As2Ga3Sb (11-20) (P3m1, trigonal), slab thickness = 10.4 Å by HSEsol -> electron affinity 3.94 eV
CsSrBr3 (Pnma), (100) surface, 12.6 Å film by HSE06@PBE -> electron affinity 2.19 eV
Mg2SSe (11-20) (R-3m, rhombohedral), slab thickness = 9.4 Å by HSE06@PBE -> electron affinity 3.44 eV
Be3C4S4Si4Zn, free-standing 2D crystal by PBE+D3(BJ) (remark: doubtful) -> electron affinity 4.13 eV
h-NSc (11-20), slab thickness = 9.2 Å by LAK -> electron affinity 2.06 eV
Hf4Se10Ti (C2/m, monoclinic), free-standing 2D crystal, 2L by PBE+D3(BJ) -> electron affinity 5.28 eV
tetragonal InSe2Tl (101), slab thickness = 5.2 Å by GGA-PBE -> electron affinity 3.22 eV
CaMg2Sb2, (0001) slab, approximately 8 Å thick by GGA-PBEsol -> electron affinity 2.59 eV
CdSe, (110) slab, thickness ~9 Å, Te replacing the outermost Se atoms by WC -> electron affinity 4.00 eV
HfO2 (100) (Pca21, orthorhombic), slab thickness = 7.8 Å by r2SCAN meta-GGA (remark: doubtful: a label or description may not fit the structure that was computed) -> electron affinity 2.96 eV; vs observed: HfO2 (phase not stated): electron affinity = 2.5 eV
I2Pb (001) (P42/mnm, tetragonal), slab thickness = 9.5 Å by DFT-LDA -> electron affinity 4.11 eV
SiC (P63/mmc), (10-10) surface, 4.9 Å film by PBE+D3 -> electron affinity 5.69 eV; vs observed: SiC (4H, P63mc): electron affinity = 3.2 eV
GaN2Sc (10-10) (R-3m, rhombohedral), slab thickness = 3.6 Å by r2SCAN meta-GGA -> electron affinity 3.28 eV
InSb (110), slab thickness = 11.6 Å by GGA-PBE -> electron affinity 3.87 eV; vs observed: electron affinity = 4.59 eV (single crystal, (110) face, photoelectric threshold minus gap)
Bi2OSe2 (100) (P4/nmm, tetragonal), slab thickness = 6.1 Å by GGA-PBE -> electron affinity 4.77 eV
RbBiO2 (C2/c), (001) surface, 7.6 Å film by HSE06 hybrid DFT -> electron affinity 1.96 eV
WS2 (P63/mmc), sheet, 2 layers by DFT-LDA -> electron affinity 4.28 eV; vs observed: WS2 (R3m): electron affinity = 3.62 eV (film, 1 layer, inverse photoemission with UPS)
AlB3N4, sheet by PBE+D3 -> electron affinity 1.13 eV
O2Si (100) (P21, monoclinic), slab thickness = 4.4 Å by GGA-PBE -> electron affinity 2.97 eV; vs observed: O2Si (amorphous): electron affinity = 0.9 eV (298 K)
Al2CaSi2 (11-20) (P-3m1, trigonal), slab thickness = 4.2 Å by GGA-PBE -> electron affinity 3.65 eV
rock-salt CsCl (Fm-3m), (110) surface, 17.5 Å film by GGA-PBE -> electron affinity 1.28 eV
MgTe3Zn2 (11-20) (P3m1, trigonal), slab thickness = 4.4 Å by GGA-PBEsol -> electron affinity 3.04 eV
rock-salt AgCl (001), slab thickness = 21.8 Å by r²SCAN+rVV10 -> electron affinity 4.24 eV; vs observed: AgCl (Fm-3m): electron affinity = 3 eV
C2SiTi (11-20) (P3m1, trigonal), slab thickness = 9.7 Å by GGA-PBE -> electron affinity 3.29 eV